Simulation summary

crystal  space group  system  theory  remark  result  experimental value
C<sub>14</sub>H<sub>24</sub>N<sub>2</sub>NiO<sub>15</sub>P<sub>4</sub>  #15  -  r2SCAN  -  largest spin moment on one atom 1.687 μB  -
Ti2TaMn  I4/mmm  -  PET-OMat-S (machine-learned potential)  -  formation energy -0.13 eV per atom  -
AcInOTe2  P4/nmm  -  HSE06  -  calculated smallest direct gap 1.042 eV; hole mass (harmonic mean over directions) 0.394 m_e  -
rhombohedral LaGaO3  R-3c  -  PBEsol  -  volume 11.7 Å³ per atom  volume 11.91 Å³/atom (diffraction)
BaIrRhSn<sub>2</sub>  #119  -  PBEsol+DMFT  -  largest lasting moment of a d shell in the paramagnet 0.041 μB; largest instantaneous moment of a d shell 1.137 μB; mass enhancement of the quasiparticles 1.044  -
CrPt<sub>6</sub>V  #123  -0.75% biaxial strain in the (001) plane  BEEF-vdW  -  calculated band gap 0.00 eV  -
CoMnNi<sub>2</sub>Pt<sub>2</sub>  #3  -  PET-OMat-S (machine-learned potential)  -  shear modulus (Hill average) 82.91 GPa; Young's modulus (Hill average) 217.3 GPa; highest zone-centre vibration of the computed cell 283.5 cm⁻¹; Poisson's ratio (Hill average) 0.310; longitudinal speed of sound in a polycrystal 4.764 km/s; transverse speed of sound in a polycrystal 2.499 km/s  -
ordered Ga<sub>0.5</sub>Al<sub>1.5</sub>NAs  #8  -1.5% biaxial strain in the (010) plane  r2SCAN  -  lattice constant a 12.75 Å; lattice constant b 3.590 Å; lattice constant c 6.044 Å; density 4.436 g/cm³; mean distance to the nearest neighbour 2.062 Å; shortest distance from N to its first shell of neighbours 1.950 Å  -
Fe<sub>2</sub>MnZn<sub>3</sub>  #65  -  PBEsol+DMFT  -  largest lasting moment of a d shell in the paramagnet 2.984 μB; largest instantaneous moment of a d shell 3.236 μB  -
Co<sub>3</sub>Ga<sub>4</sub>Pt  #146  spins ferromagnetic  PBEsol  -  density of states within about 0.4 eV of the Fermi level 0.845 states/eV per atom; spin polarisation near the Fermi level -16.64 %; largest spin moment on one atom 0.370 μB  -
AlRu<sub>7</sub>  #225  -  r2SCAN  doubtful  density of states within about 0.2 eV of the Fermi level 1.123 states/eV per atom  -
BaLuCuAlO5  P4mm  -  LDA  -  volume 11.7 Å³ per atom  -
indium germanate (In<sub>2</sub>Ge<sub>2</sub>O<sub>7</sub>)  #12  at 9 GPa  DSH  -  calculated smallest direct gap 5.676 eV  In2Ge2O7 (C2/m) at ambient pressure: band gap 4.43 eV
CoGeO<sub>2</sub>  #8  -  r2SCAN+rVV10  not the ground state  formation energy -1.17 eV per atom  -
CCoFe<sub>2</sub>Lu  #123  on the lattice of ScFe2CoC  r2SCAN+rVV10  -  net magnetic moment 0.91 μB per atom  -
V3Al  Cmcm  -  LDA  doubtful: the average over energy may be far from the value at the Fermi level itself, and can even change the other way  density of states within about 0.2 eV of the Fermi level 0.771 states/eV per atom  -
AsPPo<sub>3</sub>  #13  +0.75% biaxial strain in the (100) plane  r2SCAN+D3(BJ)  -  longest distance from P to its first shell of neighbours 3.198 Å  -
Hf3GeN  Cmcm  +1.6% biaxial strain in the (100) plane  PBEsol  -  calculated band gap 0.00 eV  -
BaSrCu2S2F2  P4mm  -  r2SCAN  -  bulk modulus 71 GPa  -
MnS<sub>3</sub>Sn  #11  -  PBEsol  -  calculated band gap 0.00 eV  -
Al<sub>4</sub>Fe<sub>2</sub>Mn  #166  at 5 GPa  LDA  doubtful  net magnetic moment 0.00 μB per atom  -
Pb<sub>7</sub>Se<sub>5</sub>Te<sub>2</sub>  #160  -  PBEsol  -  formation energy -0.26 eV per atom  -
SrBi3Fe3TiO12  R3  -  PBEsol+DMFT  -  largest lasting moment of a d shell in the paramagnet 4.690 μB; largest instantaneous moment of a d shell 4.720 μB  -
InNbO4  P2/c  -1% biaxial strain in the (001) plane  r2SCAN  doubtful  hole mass (harmonic mean over directions) 1.963 m_e  -
Pt2B  P4/mmm  -  LDA  -  density of states within about 0.4 eV of the Fermi level 0.294 states/eV per atom  -
EuGe<sub>2</sub>P<sub>2</sub>  #166  -  r2SCAN+rVV10  -  net magnetic moment 1.40 μB per atom  -
cubic perovskite strontium stannate  -  -1.5% biaxial strain in the (111) plane  SG4  -  volume 13.2 Å³ per atom  unstrained SrSnO3 (Pnma): volume 13.07 Å³/atom (diffraction)
GaPRh<sub>5</sub>  #123  -  HSE06  -  bulk modulus 247 GPa  -
ordered CdS<sub>0.25</sub>Se<sub>0.5</sub>Te<sub>0.25</sub>  #38  at 8 GPa  HSE06  -  lattice constant a 4.192 Å; lattice constant b 8.388 Å; lattice constant c 11.90 Å; density 6.089 g/cm³; mean distance to the nearest neighbour 2.528 Å; shortest distance from Se to its first shell of neighbours 2.540 Å  -
MgCd3Zn2S6  P3m1  -  LDA  -  hole mass (harmonic mean over directions) 0.472 m_e  -
alpha-boron  -  +1.6% biaxial strain in the (11-20) plane  r2SCAN  -  hole mass (harmonic mean over directions) 0.282 m_e; energy relative to the unstrained cell 6.171 meV/atom; mean in-plane stress, positive in tension 8.542 GPa  unstrained B (β-rhombohedral, R-3m): hole mass 1.8 m_e
Ga<sub>2</sub>Ir<sub>2</sub>Mg  #127  -  SCAN  doubtful: it includes the strain energy of another functional's geometry  formation energy -0.53 eV per atom  -